First-principles data

According to r2SCAN, diopside (CaMgSi2O6) (space group C2/c) has a high-frequency dielectric constant of 2.85, an ionic dielectric constant ε_ion of 5.20, an index of refraction (n) of 1.69, a birefringence Δn of 0.037, an optical reflectivity at photon energies below Eg of 0.066 and an αel of 10.0 Å³ per formula unit. When it is measured, the refractive index is 1.695 (powder, white light) and the size of the birefringence is 0.029 (diopside, single crystal, natural gem material).
At the r²SCAN+rVV10 level, Cs₂GeS₄ (space group C2/m, No. 12) (at T = 300 K) shows a phonon thermal conductivity of 0.72 W/m·K, a lattice thermal conductivity κ_pure of isotopically pure material of 0.73 W/m·K, a polycrystalline lattice thermal conductivity (100 nm grain size) of 0.58 W/m·K, a lattice thermal diffusivity (D_lat) of 0.60 mm²/s, a volumetric specific heat at constant volume of 1.20 MJ/(m³ K) and a heat-capacity-weighted anharmonic phonon linewidth as a percentage of frequency of 4.3.
At the HSE06 + SOC level, electrons in the conduction band of SbSiSe₃ (space group R3̄, No. 148) shows a Seebeck coefficient S at T = 300 K and doping concentration 1e+18 cm⁻³ of -290 uV/K, a Seebeck coefficient S at T = 300 K and doping concentration 1e+19 cm⁻³ of -122 uV/K, a Seebeck coefficient S at T = 300 K and doping concentration 1e+20 cm⁻³ of -59 uV/K and a Seebeck coefficient S at T = 300 K and doping concentration 1e+21 cm⁻³ of -53 uV/K.
At the r2SCAN level, La₂EuS₄ (space group I4̄2d, No. 122) shows a largest phonon frequency in the Brillouin zone of 285 cm⁻¹, a mean phonon frequency of 165 cm⁻¹, a Debye temperature θD from the average phonon frequency of 316 K, a maximum phonon gap of 24 cm⁻¹, a zero-point vibrational energy of 30.6 meV per atom and a heat capacity per unit mass at constant volume and 298 K of 0.294 kJ/(kg K).
At the r²SCAN + SOC level, electrons in the conduction band of BiAuOS (space group C2/m, No. 12) (remark: The undoped crystal's own electrons and holes change the coefficient by 10 μV/K or more up to 10¹⁹ per cm³ at 300 K, up to 10²⁰ at 600 K and up to 10²⁰ at 900 K, and the second set's often at heavier doping and lower temperature too. Those values, of which some even have their sign reversed, hang on the overlap, and on giving electrons and holes the same relaxation time. r2SCAN can close a real gap. HSE06 gives these bands a gap of 0.03 eV) shows a Seebeck coefficient S at T = 300 K and doping concentration 1e+18 cm⁻³ of 47 uV/K, a Seebeck coefficient S at T = 300 K and doping concentration 1e+19 cm⁻³ of 44 uV/K and a Seebeck coefficient S at T = 300 K and doping concentration 1e+20 cm⁻³ of -25 uV/K.
According to r2SCAN, calcium thiocyanate (space group C2/c, No. 15) has a vib. free energy (50 K) of 87 meV per atom, a vib. free energy (100 K) of 84 meV per atom, a vib. free energy (200 K) of 71 meV per atom, a vib. free energy (298 K) of 51 meV per atom, a vib. free energy (600 K) of -47 meV per atom and a vib. free energy (1000 K) of -228 meV per atom.
According to r²SCAN+rVV10 and r²SCAN, Ca₃Sb₂Te₂S₄ (space group R3̄m, No. 166) has an average energy of the polar longitudinal-optic modes of 25 meV.
According to r²SCAN + SOC, Ca₃VN₃ (space group Cmcm, No. 63) (remark: The undoped crystal's own electrons and holes change the coefficient by 10 μV/K or more up to 10¹⁹ per cm³ at 900 K, and the second set's often at heavier doping and lower temperature too. Those values hang on the gap, and on giving electrons and holes the same relaxation time. r2SCAN usually makes a gap too narrow. HSE06 gives these bands a gap of 1.89 eV) has an undoped conductivity σ along lattice vector a divided by scattering time τ at 600 K of 0.00031 ×10¹⁸ per Ω m s, an undoped conductivity σ along lattice vector a divided by scattering time τ at 900 K of 0.012 ×10¹⁸ per Ω m s, a σb/τ (undoped, 600 K) of 0.00030 ×10¹⁸ per Ω m s, a σb/τ (undoped, 900 K) of 0.011 ×10¹⁸ per Ω m s, a σc/τ (undoped, 600 K) of 0.0017 ×10¹⁸ per Ω m s and a σc/τ (undoped, 900 K) of 0.086 ×10¹⁸ per Ω m s.
According to r²SCAN+rVV10 and r²SCAN, Rb₂HgSnTe₄ (space group I4̄2m, No. 121) has an αe of 0.728, a polaron binding energy for electrons of 11 meV, an electron-polaron mass m_pol of 0.31 m_e, an αh of 1.32, a polaronic binding energy of a hole of 21 meV and a h⁺ polaron eff. mass of 1.1 m_e.
According to HSE06 + SOC, electrons in the conduction band of lithium orthoantimonate (space group P2/c, No. 13) has a Seebeck coefficient S at T = 300 K and doping concentration 1e+18 cm⁻³ of -420 uV/K, a Seebeck coefficient S at T = 300 K and doping concentration 1e+19 cm⁻³ of -228 uV/K and a Seebeck coefficient S at T = 300 K and doping concentration 1e+20 cm⁻³ of -77 uV/K.
At the r2SCAN level, Er4Ni2InGe4 (space group C2/m) shows a superconducting transition temperature for μ* = 0.10 without 4f moments of 0.00 K and a superconducting transition temperature for μ* = 0.16 without 4f moments of 0.00 K.
At the r²SCAN+rVV10 level, Ge₂SbSe₃ (space group P2₁/m, No. 11) shows a mean on-site force constant Φii of Ge of 99 N/m, a mean on-site force constant Φii of Sb of 106 N/m and a mean on-site force constant Φii of Se of 99 N/m.